DFT results

hexagonal Sc-Ni compound ScNi5 (space group P6/mmm) / r2SCAN+rVV10 / magnetic moment: 0.31 μ_B/atom
rhombohedral Fe-Co-Ni compound FeCoNi3 (space group R3m) / GGA-PBEsol / magnetic moment: 1.19 μ_B/atom
tetragonal S1 Si1 U1 (space group P4/nmm), ε_biax = +2.4% in the (001) plane, all other strains zero / PBEsol+SOC / magnetic moment: 0.46 μ_B/atom
Co5Ni3 (space group Cmmm) / WC / magnetic moment: 1.28 μ_B/atom
tetragonal Mn-Co-Al compound Mn6CoAl (space group P4/mmm) / GGA-PBEsol (remark: doubtful) / magnetic moment: 0.80 μ_B/atom
CuMoFe2Pt4 (space group P4/mmm), +1.5% biaxial strain in the (001) plane, other dimensions held / r²SCAN / magnetic moment: 0.93 μ_B/atom
orthorhombic Mn-Zn compound Mn3Zn11 (space group Immm), (001) plane strained biaxially by -3% / LDA / magnetic moment: 0.51 μ_B/atom
CoPt2Pd (space group P4/mmm) / WC / magnetic moment: 0.72 μ_B/atom
cubic Fe-Pt compound Fe3Pt (space group Pm-3n), parallel spins / PBEsol+SOC / magnetic moment: 2.10 μ_B/atom; vs measured: Fe0.75Pt0.25 (Pm-3m): saturation moment per atom = 2.15 μB
FeSi-type chromium monogermanide, pressurized to 9 GPa / GGA-PBEsol / magnetic moment: 0.27 μ_B/atom
rhombohedral scandium manganese zinc nitride (Sc6MnZnN2) (space group R32) / HSE06 / magnetic moment: 0.47 μ_B/atom
tetragonal Co-Pd compound CoPd (space group P4/nmm) / HISS / magnetic moment: 1.16 μ_B/atom; vs measured: CoPd (Fm-3m): saturation moment per atom = 1.16 μB (extrapolated to 0 K and infinite field, magnetic induction)
monoclinic Fe-Pt-Ni compound FePt2Ni6 (space group C2/m) / GGA-PBEsol / magnetic moment: 0.78 μ_B/atom
trigonal S2 Se4 Ti2 V1 (space group P3m1) / rev-vdW-DF2 / magnetic moment: 0.07 μ_B/atom
hexagonal chromium vanadium nitride (Cr4VN3) (space group P63/mmc) / r²SCAN (remark: doubtful) / magnetic moment: 1.00 μ_B/atom
tetragonal Cu1 Ni1 O3 Se1 Sr2 (space group P4/nmm) / SOGGA / magnetic moment: 0.14 μ_B/atom
orthorhombic hafnium tungsten vanadium oxide (HfW2VO8) (space group C222), in the HfTi2VO8 lattice / GGA-PBEsol / magnetic moment: 0.14 μ_B/atom
Fe2Si (space group P-62m), at 3 GPa / WC / magnetic moment: 1.21 μ_B/atom
Sr2CuF6 (space group Cmce), +1% uniaxial strain along [100], other dimensions held / GGA-PBEsol / magnetic moment: 0.11 μ_B/atom
trigonal sodium thiochromite (NaCrS2) (space group P-3m1), in the NaCrSe2 lattice / PBEsol+U+SOC / magnetic moment: 0.75 μ_B/atom
rhombohedral Br12 Cr1 Cs4 Ge1 (space group R-3m), uniaxial strain ∥ [0001]: +3%, transverse dimensions constant / N12 / magnetic moment: 0.12 μ_B/atom
MnGe4Se5 (space group I4) / GGA-PBEsol (remark: not the ground state) / magnetic moment: 0.50 μ_B/atom
MnAs (space group P63/mmc) / GGA-PBEsol / magnetic moment: 1.22 μ_B/atom; vs measured: saturation moment per atom = 1.7 μB (hexagonal NiAs-type, single crystal, 0 K, magnetization)
NbMnPt4Al2 (space group P4/mmm), on the lattice of CrMnPt4Al2 / r²SCAN / magnetic moment: 0.00 μ_B/atom
UCu2Si2 (space group P4/nmm) / HSE06 / magnetic moment: 0.43 μ_B/atom; vs measured: UCu2Si2 (I4/mmm): net moment = 0.35 μB/atom (at 2 K, by magnetisation measurements, on a single crystal)
tetragonal Ir-Mn compound IrMn (space group P4/mmm), strained +1.2% in shear between [110] and [001] / BEEF-vdW / magnetic moment: 0.00 μ_B/atom
triclinic C6H14CuN4O12 (space group P-1) / rVV10 / magnetic moment: 0.03 μ_B/atom
tetragonal barium strontium ruthenium sulfide (Ba2SrRuS6) (space group I4/m), pressurized to 4.5 GPa / HSE06 / magnetic moment: 0.00 μ_B/atom
tetragonal gallium palladium manganese nitride (GaPdMn2N) (space group P4/mmm), in the FePdMn2N lattice / GGA-PBEsol / magnetic moment: 1.17 μ_B/atom
TiMnO3 (space group R3c), -2.4% biaxial strain in the (0001) plane / LAK / magnetic moment: 0.00 μ_B/atom
cubic Mg-Co compound MgCo2 (space group Fd-3m), parallel spins / WC / magnetic moment: 0.96 μ_B/atom
Fe4PtPd3 (space group C2/m) / v2-sregTM / magnetic moment: 1.65 μ_B/atom